Computed values

MACE-MPA-0 (machine-learned potential) run on Ni₂Ir₃Mo (space group #12) finished: E_f = -0.04 eV atom⁻¹
DFT (PBEsol) run on LaSF (space group P4/nmm) finished: median optical transition energy = 6.295 eV
r2SCAN meta-GGA run on NaAlTe2 (space group P-3m1) finished: harmonic average of the effective mass of holes over crystal directions = 0.385 mₑ, polycrystalline shear modulus in the Voigt-Reuss-Hill approximation = 22.27 GPa, Young's modulus (Voigt–Reuss–Hill average) = 56.09 GPa, second-order elastic constant C11 = 84.12 GPa, second-order elastic constant C12 = 29.96 GPa
B3LYP run on Zn2GeO4 (space group R-3), -3% uniaxial strain along [0001] finished: calculated VBM–CBM gap = 4.19 eV; vs experimental value: unstrained Zn2GeO4 (R-3): band gap 4.4 eV (powder, diffuse reflectance)
r2SCAN meta-GGA run on NbNiGe (space group P4/nmm) finished: calculated VBM–CBM gap = 0.00 eV
AM05 run on FeGe₂ (space group #123), ferromagnetic order (remark: doubtful: it includes the strain energy of another functional's geometry) finished: E_f = -0.15 eV atom⁻¹
DFT (PBEsol) run on Mn₂Co₃Fe₃ (space group #69) (remark: doubtful) finished: N(E) within ~0.2 eV of EF = 1.089 states/eV per atom, near-EF spin polarization = -19.11 %, maximum local spin moment = 2.345 μB
PET-OMat-S (machine-learned potential) run on Ni₃Ti (space group #194) finished: E_f = -0.47 eV atom⁻¹; vs experimental value: Ni3Ti (hexagonal, P63/mmc): formation enthalpy -33.5 kcal/mol (298 K)
MN15 run on Al₄Ga₂LuP₇ (space group #44), under an applied pressure of 2 GPa finished: calculated lowest direct band-gap energy E_dir = 3.286 eV
HSE06 hybrid DFT run on LuGa3 (space group Pm-3m), on the lattice of UGa3 finished: N(E) within ~0.4 eV of EF = 0.384 states/eV per atom
r2SCAN meta-GGA run on AlGaAsSb (space group #26) finished: transverse elastic wave velocity in the polycrystal = 2.846 km s⁻¹, elastic Debye temperature θD = 317.7 K
PET-OMat-S (machine-learned potential) run on Al₄CuAg₂Ir (space group #156) finished: mean atomic volume = 16.0 Å3/atom
r2SCAN+D3(BJ)-ATM run on C₂₀H₈S₂ (space group #14) finished: mean atomic volume = 10.6 Å3/atom; vs experimental value: volume 10.75 Å³/atom (173 K, diffraction)
DFT-LDA run on GaHf₃C (space group #221) finished: mean atomic volume = 16.7 Å3/atom
optB88-vdW run on post-perovskite MgGeO₃, +1% biaxial strain in (001), no Poisson relaxation (remark: doubtful) finished: harmonic average of the effective mass of holes over crystal directions = 1.701 mₑ
PET-OMAD-S (machine-learned potential) run on Cu4Zr2Te5S (space group Cm), +1.5% biaxial strain in the (001) plane finished: energy relative to the unstrained structure = 3.001 meV/atom, average in-plane normal stress (+ tensile, − compressive) = 1.327 GPa
HSE06 hybrid DFT run on CuAuPtSc (space group #47) finished: calculated VBM–CBM gap = 0.00 eV
DFT (PBEsol) run on CuAgGa4As2Te4 (space group C222), at 4 GPa finished: mean atomic volume = 24.8 Å3/atom
rVV10 run on C12H18P2O5 (space group P1), at 1.5 GPa finished: harmonic average of the effective mass of holes over crystal directions = 1.004 mₑ
MACE-MPA-0 (machine-learned potential) run on CoCaNaH₆ (space group #216) finished: isotropic aggregate VP = 6.558 km s⁻¹, transverse elastic wave velocity in the polycrystal = 3.780 km s⁻¹, elastic Debye temperature θD = 590.2 K
r2SCAN meta-GGA run on Pd₆CoTa (space group #187) finished: E_f = -0.25 eV atom⁻¹
DFT-LDA run on Pt₆IrFe (space group #139) finished: mean atomic volume = 14.2 Å3/atom
DFT-LDA run on Ba3Ti2O7 (space group Imm2) (remark: doubtful: it includes the strain energy of another functional's geometry) finished: E_f = -3.49 eV atom⁻¹
DFT (PBEsol) run on Hf2TiIrO8 (space group C2/m), -4.5% biaxial strain in the (001) plane finished: mean atomic volume = 11.1 Å3/atom